How well do first-principles methods describe K3AlP2 (P-1)?

Volume. Experiment gives 29.67 Å³/atom (diffraction). Calculations give 28.83 Å³/atom with r2SCAN+rVV10.